glaserite-type K3NaCr2O8: theory against experiment

### Lattice constant c
| source | value | notes |
|---|---|---|
| r²SCAN | 7.487 Å | calculated |
| GGA-PBE | 7.625 Å | calculated |
| GGA-PBEsol | 7.485 Å | calculated |
| lab | 7.523 Å | - |

### Lattice constant a
| source | value | notes |
|---|---|---|
| r²SCAN | 5.822 Å | calculated |
| GGA-PBEsol | 5.823 Å | calculated |
| GGA-PBE | 5.95 Å | calculated |
| lab | 5.858 Å | diffraction |
| lab | 5.857 Å | diffraction |